First-principles data

Al1 O3 Sc1 [No. 148] by MACE-MPA-0 (machine-learned potential) → atomic volume 10.3 Å³ per atom [experimental value: Al1 O3 Sc1 (Pnma): volume 9.30 Å³/atom (293 K, diffraction)]
ordered ZnS$_{0.5}$Se$_{0.5}$ [No. 186] by SevenNet-0 (machine-learned potential) → atomic volume 21.9 Å³ per atom
Pd1 Pt3 Si4 Ti4 [No. 215] by rSCAN → atomic volume 16.8 Å³ per atom
Ga1 In1 N12 Sc10 [No. 12] by PET-OMAD-S (machine-learned potential) → atomic volume 11.1 Å³ per atom
α-quartz SiO2 [P3221] by non-SCC DFTB (tight binding) → atomic volume 12.3 Å³ per atom [experimental value: volume 12.58 Å³/atom (diffraction)]
TiSi3O8 [P3m1] by rigid-ion Morse (force field) → atomic volume 18.5 Å³ per atom
I1 Na1 [No. 216] by RPBE → atomic volume 48.8 Å³ per atom [experimental value: I1 Na1 (Fm-3m): volume 33.90 Å³/atom (diffraction)]
zinc blende AlAs by GFN1-xTB (tight binding) → atomic volume 21.7 Å³ per atom [experimental value: volume 22.67 Å³/atom (diffraction)]
As1 Li1 Si1 Zr1 [No. 129] by MACE-MPA-0 (machine-learned potential) → atomic volume 16.8 Å³ per atom
Si5Ge3 [P-43m] by PBE → atomic volume 21.7 Å³ per atom
ordered Mg$_{0.25}$Zn$_{0.5}$Cd$_{0.25}$O [No. 6] by SevenNet-l3i5 (machine-learned potential) → atomic volume 13.5 Å³ per atom
AgP2BiSe6 [P21] by LDA → atomic volume 26.0 Å³ per atom [experimental value: AgP2BiSe6 (R-3): volume 25.30 Å³/atom (293 K, diffraction)]